Crystal & Space group & Case & Method & Remark & Result & measured \\
\hline
monoclinic C3 N5 Ta3 W5 & Pm, no. 6 & - & r²SCAN & - & electronic density of states near the Fermi level (within about 0.4 eV) 0.406 states/eV per atom & - \\
hexagonal In1 Pd1 U1 & P$\bar{6}$2m, no. 189 & - & vdW-DF-cx & - & electronic density of states near the Fermi level (within about 0.4 eV) 2.187 states/eV per atom; degree of spin polarisation around E$_{F}$ 71.69 %; highest spin moment of any atom 2.140 μB & ordered moment = 1.5 μB (ZrNiAl type, single crystal, for U, square-up +-++- structure below 8.5 K, neutron diffraction) \\
tetragonal Nb1 Pd1 Ta1 & P4/nmm, no. 129 & (100) facet, 8.2 Å thick & MACE-MPA-0 (machine-learned potential) & - & surface energy per unit area 2.4 J/m2 & - \\
trigonal Co1 Ge1 Mn1 & P31m, no. 157 & neutral Ge vacancy (V$_{Ge}$) (next to 3 Co and 6 Mn), 27 atoms per supercell & vdW-DF2 & - & electronic density of states near the Fermi level (within about 0.4 eV) 0.777 states/eV per atom; degree of spin polarisation around E$_{F}$ -24.14 %; total magnetization of the cell 34.41 μB; highest spin moment of any atom 3.097 μB & - \\
tetragonal Br1 Cl2 Rb1 Sr1 & P4/mbm, no. 127 & (100) facet, 3.8 Å thick & HSE06 & - & ionization potential (IP) 7.1 eV & - \\
monoclinic P5 Sb1 & Cm, no. 8 & As substituting for P (As$_{P}$) (site 2 of 5), on 1 of 30 sublattice sites & PBEsol+D3(BJ) & doubtful: it includes the strain energy of another functional's geometry & substitution energy 0.2 eV & - \\
PdNiSb & F-43m & (110) surface, 8.3 Å film & LDA & doubtful: it includes the strain energy of another functional's geometry & surface energy per unit area 1.4 J/m2 & - \\
tetragonal In1 La2 Pd3 Si4 & P$\bar{4}$m2, no. 115 & neutral Pd-on-La antisite defect (Pd$_{La}$), 30-atom supercell, elemental reference states & rMS-RPBEl & doubtful: it includes the strain energy of another functional's geometry & defect formation energy 3.9 eV & - \\
hexagonal Co1 Sn1 U1 & P$\bar{6}$2m, no. 189 & - & r²SCAN & doubtful & total magnetic moment per atom 0.7 Bohr magnetons per atom & saturation moment per atom = 0.4033 μB \\
rhombohedral Co1 F6 Rh1 & R$\bar{3}$, no. 148 & (11$\bar{2}$0) facet, 5.0 Å thick & r²SCAN & doubtful: the reference from which the result counts may be unsound & surface energy per unit area 0.9 J/m2 & - \\
orthorhombic Ga6 N1 P5 & C222, no. 21 & neutral P vacancy (V$_{P}$) (site 2 of 3), 24 atoms per supercell & HSE06 & - & calculated maximum bandgap in the neighbourhood of the Fermi energy 0.414 eV; calculated HOMO-LUMO gap 0.000 eV & - \\
Ga2AlN3 & Cc & neutral Ga vacancy (site 1 of 2), 36-atom cell & r²SCAN & - & average outward relaxation of the first-neighbor shell around the defect 0.174 Å; maximum atomic displacement in the host lattice 0.182 Å & - \\
As2Se3 & C2/m & W substituting for As (3-fold site), 1 in 12 & PBEsol & doubtful: it includes the strain energy of another functional's geometry & substitution energy 1.7 eV & - \\
cubic Ir1 O2 & Pa$\bar{3}$, no. 205 & Cd substituting for Ir (Cd$_{Ir}$), x_Cd = 25% & HSE06 & - & electronic density of states near the Fermi level (within about 0.4 eV) 0.280 states/eV per atom & - \\
pilsenite (Bi$_{4}$Te$_{3}$) & - & Ag substituting for Bi (Ag$_{Bi}$) (6-fold site), on 1 of 16 sublattice sites & AM05 & - & substitution energy 0.8 eV & - \\
monoclinic Co1 Fe1 Sb4 & P2/m, no. 10 & - & r²SCAN & - & electronic density of states near the Fermi level (within about 0.2 eV) 0.209 states/eV per atom; degree of spin polarisation around E$_{F}$ -19.05 %; highest spin moment of any atom 0.823 μB & - \\
orthorhombic Cu2 S1 Se2 Sn1 & Cmc2$_{1}$, no. 36 & (110) facet, 5.9 Å thick & HSE06 & - & CBM depth below vacuum 4.4 eV & - \\
tetragonal Ru1 Ta4 & I4/m, no. 87 & - & OFR2 & - & electronic density of states near the Fermi level (within about 0.2 eV) 0.627 states/eV per atom & - \\
tetragonal Hf1 Mg3 Pd4 & P4/mmm, no. 123 & (110) facet, 4.6 Å thick & WC & - & electronic density of states near the Fermi level (within about 0.2 eV) 0.497 states/eV per atom & - \\
orthorhombic Gd1 Rh1 Si1 & Pnma, no. 62 & - & r²SCAN & doubtful: it includes the strain energy of another functional's geometry & E$_{form}$ -1.0 eV atom⁻¹ & - \\
cubic Nb15 Ti1 & Pm$\bar{3}$m, no. 221 & neutral Nb vacancy (V$_{Nb}$) (site 4 of 4), 32-atom host supercell, Nb-rich regime & r2SCAN+D3(BJ)-ATM & - & defect formation energy 2.7 eV & - \\
tetragonal Ba1 O6 Ru2 Sr1 & I$\bar{4}$2m, no. 121 & - & r²SCAN & - & electronic density of states near the Fermi level (within about 0.4 eV) 0.299 states/eV per atom; degree of spin polarisation around E$_{F}$ -67.09 %; highest spin moment of any atom 1.272 μB & - \\
gamma-MoC & P$\bar{6}$m2, no. 187 & Zr substituting for Mo (Zr$_{Mo}$), on 1 of 18 sublattice sites & HSE06 & - & electronic density of states near the Fermi level (within about 0.4 eV) 0.217 states/eV per atom & - \\
orthorhombic Rb1 Sb1 & P2$_{1}$2$_{1}$2$_{1}$, no. 19 & (001) facet, 12.7 Å thick & r²SCAN & - & ionization potential (IP) 2.2 eV & - \\